First-principles data

beta′-CuZn, (110) slab, 8.2 Å film by PBEsol => surface energy 1.34 J/m²
PbMg2Br6 (space group Cm) by PBE+D3(BJ) => volume 29.0 Å³ per atom
ε-TiO, (10-10) slab, 15.6 Å film by PBE => density of states within about 0.2 eV of the Fermi level 0.418 states/eV per atom
α-MoSi2, neutral Si vacancy defect (v_Si), 27-atom cell, Si-rich by PBEsol => formation energy 3.35 eV
orthorhombic YIn2N3 (space group Immm, No. 71) by MACE-MPA-0 (machine-learned potential) => formation energy -0.43 eV per atom
tetragonal Fe2Ni (space group I4/mmm, No. 139), Cr-for-Fe substitution (Cr_Fe), under -2% of biaxial strain in the (001) plane, 1 in 18 by PET-OMat-S (machine-learned potential) => substitution energy 0.18 eV
In3P2As (space group P3m1), (11-20) surface, 4.2 Å film by r2SCAN => electron affinity 3.49 eV
monoclinic CsGeBr2Cl (space group Cm, No. 8) by PET-OMat-S (machine-learned potential) => volume 37.2 Å³ per atom
cinnabar-type HgO, neutral Hg interstitial (Hg_i), 24-atom cell, O-rich by MACE-MPA-0 (machine-learned potential) (remark: doubtful: it includes the strain energy of another functional's geometry) => formation energy 4.20 eV
SnGeSe4, neutral Ge vacancy defect (v_Ge) in a sheet, 36-atom cell, from the pure elements by PBE => formation energy 1.36 eV
Sn2SSe3 (space group Pm), sheet, 1 layer by PBE0@PBE => calculated band gap 2.13 eV
orthorhombic CaMgSi (space group Pnma, No. 62), neutral Mg vacancy defect (v_Mg), 24-atom cell, from the pure elements by PBEsol+D3(BJ) (remark: doubtful: it includes the strain energy of another functional's geometry) => formation energy 2.24 eV
hexagonal WSiC2 (space group P6_3mc, No. 186) by MACE-MPA-0 (machine-learned potential) => bulk modulus 158 GPa
cubic Hf4C3N (space group Pm-3m, No. 221), B-for-C substitution (B_C), 1 in 12 by r2SCAN => lattice constant a 4.614 Å, mean distance from the doped site to its 6 nearest neighbours 2.328 Å, change in volume per atom 0.675 %
tetragonal CuO (space group P4_2/mmc, No. 131), (101) slab, 10.1 Å film by PBE => work function 5.32 eV; vs observed: CuO (tenorite, C2/c): work function = 5.3 eV
cubic Cu4OS (space group P-43m, No. 215) by MACE-MPA-0 (machine-learned potential) => volume 16.5 Å³ per atom
lautite (CuAsS) (space group Pnma, No. 62), (010) slab, 3.8 Å film by PBE => ionization energy 4.90 eV
CuPt-ordered Ga2AsSb, (11-20) slab, 4.2 Å film by PBE => surface energy 0.38 J/m²
tetragonal Li2ClBr (space group P4/mmm, No. 123), (110) slab, 5.3 Å film by MACE-MPA-0 (machine-learned potential) => surface energy 0.11 J/m²
γ-AlH3 by HSE06@PBE => calculated widest gap near the Fermi level 4.227 eV, calculated gap between filled and empty levels 4.227 eV; vs observed: AlH3 (R-3c): optical gap = 3.72 eV (powder, UV-vis diffuse reflectance absorption edge)
TiTaSi4 (space group F222), Mo substituting for Ti, 1 in 6 by r2SCAN+D3(BJ)-ATM (remark: doubtful: it includes the strain energy of another functional's geometry) => substitution energy 0.77 eV
rhombohedral Sr5Al9 (space group R-3m, No. 166) by PBE+D3 => calculated band gap 0.00 eV
Co2ZnSn (space group P4/mmm), (110) surface, 6.4 Å film by RPBE => density of states within about 0.2 eV of the Fermi level 1.041 states/eV per atom
Ga3PAs2 (space group P3m1), (11-20) surface, 3.9 Å film by PBEsol => mean distance to the nearest neighbour 2.347 Å, distance between the film's outermost nuclei 2.571 Å, shortest distance between two atoms 2.287 Å